Calculated properties

Calculations on NaInSnF6 (sodium indium tin fluoride) (P312) with PBEsol yield an elastic constant C13 of 16.13 GPa, an elastic constant C33 of 22.14 GPa, an elastic constant C44 of 9.29 GPa, a Poisson's ratio (Hill average) of 0.344, a longitudinal speed of sound in a polycrystal of 2.963 km/s and a transverse speed of sound in a polycrystal of 1.446 km/s.

Calculations on triclinic CaGe2O5 (+2% biaxial (100) strain at constant perpendicular cell length) with HISS yield a computed band gap of 5.46 eV.

With r²SCAN, we obtain for VFeCoSn intermetallic (F-43m) (remark: doubtful) an energy of formation of -0.01 eV/atom.

Calculations on Mg2Ru2P (magnesium ruthenium phosphide) (P4/mbm) with r²SCAN+SOC yield a volume of 15.6 Å³/atom.

With LDA, we obtain for SrMgSe2 (strontium magnesium selenide) (R3m) a volume of 24.2 Å³/atom.

Calculations on MgNb2Ti intermetallic (P4/mmm) with MACE-MPA-0 (machine-learned potential) yield an elastic constant C11 of 201.7 GPa, an elastic constant C12 of 69.93 GPa, an elastic constant C13 of 88.32 GPa, an elastic constant C33 of 192.7 GPa and an elastic constant C44 of 61.34 GPa.

With LDA, we obtain for n = 2 Ruddlesden–Popper Sr3Ti2O7 (+1.6% biaxial (001) strain at constant perpendicular cell length) a computed band gap of 1.77 eV. In experiments on unstrained Sr3Ti2O7 (I4/mmm), the band gap is 3.44 eV (powder, 295 K, diffuse reflectance).

Calculations on KMgCuS2 (potassium magnesium copper sulfide) (P2/c) (under 4.5 GPa) with PET-OMat-S+D3(BJ) (machine-learned potential) (remark: without LO-TO splitting) yield a top optical phonon of 445 cm-1.

Calculations on Lu2Ge2O7 (C2/m) with r²SCAN yield a lattice constant a of 6.861 Å, a lattice constant b of 8.991 Å, a lattice constant c of 4.953 Å, a density of 6.756 g/cm³, a mean distance to the nearest neighbour of 1.827 Å and a β of the conventional cell of 102.4 °.

Calculations on KInO2 (potassium indium oxide) (P63/mmc) (+2% isotropic strain within the (11-20) plane) with MACE-MPA-0 (machine-learned potential) yield a lowest optical phonon at the zone centre (negative if imaginary) of 42.65 cm⁻¹.

With r²SCAN, we obtain for Al2NP (Pmc21) (-2% biaxial strain in the (010) plane) a lattice constant a of 3.398 Å, a lattice constant b of 6.132 Å, a lattice constant c of 5.505 Å, a density of 2.865 g/cm³, a mean distance to the nearest neighbour of 2.008 Å and a shortest distance from Al to its first shell of neighbours of 1.896 Å.

Calculations on CaCoPtO6 (calcium cobalt platinum oxide) (P312) with PET-OMat-S (machine-learned potential) yield a shear modulus (Hill average) of 41.62 GPa, a Young's modulus (Hill average) of 109.3 GPa, an elastic constant C11 of 193.0 GPa, an elastic constant C12 of 103.8 GPa, an elastic constant C13 of 63.35 GPa and an elastic constant C33 of 102.3 GPa.

With PET-MAD-S 1.6 (machine-learned potential), we obtain for Li2O (lithium oxide) (P42/mnm) (+0.75% [100] uniaxial strain) a volume of 9.4 Å³/atom. Measurements on unstrained Li2O (Fm-3m) find a volume of 8.19 Å³/atom (diffraction).

Calculations on V5MoNi2 intermetallic (P-4m2) with r²SCAN yield a bulk modulus of 222 GPa.

Calculations on K4IBrCl2F4 (Amm2) with LDA yield an energy of formation of -2.36 eV/atom.

With PBEsol0, we obtain for B5P3Sb2 (R3m) a computed band gap of 1.28 eV.

With WC, we obtain for RbCuC2 (rubidium copper carbide) (P42/mmc) a computed band gap of 1.75 eV.

Calculations on TiGe3O8 (P-4m2) with PBEsol yield a volume of 21.8 Å³/atom.

Calculations on Hg2TiSe2S2 (Fmm2) with r²SCAN (remark: without LO-TO splitting) yield a top optical phonon of 407 cm-1.

With LDA, we obtain for YGaAl3N5 (Imm2) (+0.5% biaxial strain in the (100) plane) a volume of 11.8 Å³/atom.

Calculations on CaLaIr2Sn2 intermetallic (P4mm) with r²SCAN yield a volume of 24.1 Å³/atom.

With PBEsol, we obtain for AuSbO4 (I-4) (remark: without LO-TO splitting) a top optical phonon of 715 cm-1.

Calculations on NbMoN (niobium molybdenum nitride) (Pmn21) with PBEsol yield a longitudinal speed of sound in a polycrystal of 7.298 km/s, a transverse speed of sound in a polycrystal of 3.923 km/s and an elastic Debye temperature of 561.5 K.

With r²SCANh, we obtain for PbClBr (P3m1) a computed band gap of 3.53 eV.